DFT-PBEsol gives the (010) surface of ZrNb2CN2 in Immm (6.7 Å film) an E_vac − EF of 2.97 eV.
DFT-PBEsol gives Ca substituting for Ba in tetragonal Ba2HfZrO6 in P4/mmm (substituted fraction x = 1/6) an energy of substitution of 0.75 eV.
HSE06@PBE predicts that a neutral vacant O site in rutile GeO2 (supercell size: 24 atoms) has a computed widest band gap in the vicinity of the Fermi level of 1.856 eV and a computed HOMO-LUMO gap of 1.856 eV. Experimentally, undoped GeO2 (rutile, P42/mnm) has a band gap of 4.6 eV.
DFT (LDA) predicts that orthorhombic FePd3 in Pmmm has a density of states within about 0.4 eV of the Fermi energy of 0.975 states/eV per atom, a spin polarization around the Fermi energy of -35.21 % and a highest spin moment of any atom of 3.192 μ_B. When FePd3 (ordered AuCu3 type, Pm-3m) is measured, the ordered moment is 2.73 μB (for Fe).
DFT-PBE predicts that Si substituting for B (site 6 of 8) in monoclinic B8N7P in Pm (12.5% Si doping) has a density of states within about 0.4 eV of the Fermi energy of 0.086 states/eV per atom.
DFT-PBEsol predicts that WRuSi in P-62m (remark: doubtful: it includes the strain energy of another functional's geometry) has a formation energy from the elements of -0.26 eV/atom.
DFT (LDA) predicts that a (100) film of NiSi (about 8 Å thick, with Ge for the outermost Si) has an E_vac − EF of 4.94 eV.
DFT-PBEsol gives PbAlGeH in P3m1 a density of states within about 0.4 eV of the Fermi energy of 0.168 states/eV per atom and a highest zone-center phonon frequency of the computed cell of 1274 1/cm.
DFT-PBEsol predicts that a (11-20)-cut slab of InGaPAs (thickness ≈ 8 Å, indices referred to the ordered cell) has a valence band maximum below the vacuum level of 5.23 eV.
DFT-PBEsol gives In substituting for Au in cubic AuBe in P213 (substituted fraction x = 1/16) (remark: doubtful) an energy of substitution of 0.65 eV.
MACE-MPA-0 (machine-learned potential) gives neutral interstitial H in trigonal In5GaN6 in P3m1 (pure-element reservoirs, 36-atom supercell) an E_form of 0.19 eV.
PET-OMat-S (machine-learned potential) gives orthorhombic CoNiB in Ima2 a G_VRH of 104.7 GPa, a VRH Young's modulus of 276.5 GPa, a νH of 0.320, a longitudinal sound speed in the polycrystalline material of 6.955 km s⁻¹, a speed of sound (shear waves, polycrystal) of 3.576 km s⁻¹ and a Debye temperature (elastic) of 580.1 K.
DFT-PBE predicts that rhombohedral NaNbO3 in R3c has an a of 5.547 Å and a unit cell dimension c of 13.92 Å. As measured, it has a = 5.486, c = 13.73 Å (84 K, diffraction).
DFT-PBE predicts that neutral Al on the Sc site (site 1 of 2) in monoclinic Sc3AlN4 in C2/m (supercell size: 32 atoms) has an avg. 1NN radial relaxation around the defect (+ outward, − inward) of -0.072 Å and a largest atomic shift in the host crystal of 0.081 Å.
PBE+D3(BJ) predicts that trigonal In4TeSe2S in P3m1 has a formation energy from the elements of -0.44 eV/atom.
DFT-PBEsol gives SnGe3 in C2/m a formation energy from the elements of 0.06 eV/atom.
DFT-PBEsol predicts that a neutral vacant Ge site (site 5 of 6) in monoclinic SiGe in Cm (supercell size: 36 atoms) has an avg. 1NN radial relaxation around the defect (+ outward, − inward) of -0.303 Å and a largest atomic shift in the host crystal of 0.440 Å.
r2SCAN+D3(BJ) gives monoclinic BiAs3SeTe5 in Cm a computed energy band gap of 0.23 eV.
DFT-PBEsol predicts that orthorhombic TaTiRu2 in Pmma has a density of states within about 0.2 eV of the Fermi energy of 0.665 states/eV per atom.
r2SCAN+D3(BJ) predicts that the (11-20) surface of rhombohedral Al4C3 (film thickness 8.3 Å) has a valence band maximum below the vacuum level of 4.90 eV.
PBE+D3(BJ) gives an isolated sheet of rhombohedral Hf3S5Se in R3 (number of layers: 2) a cleaving energy of 0.42 J/m².
RPBE gives rutile TiO2 in P42/mnm (remark: doubtful: it includes the strain energy of another functional's geometry) a formation energy from the elements of -2.81 eV/atom. Measurements on TiO2 (P42/mnm) find a formation enthalpy of -218 kcal/mol (rutile).
DFT-PBE predicts that the (010) surface of monoclinic Ga3AlAs4 in Cm (film thickness 6.1 Å) has a surface formation energy of 0.64 J/m².
optB86b-vdW gives InBiGaAlSb4 in I-4 an atomic volume of 34.4 A^3/atom.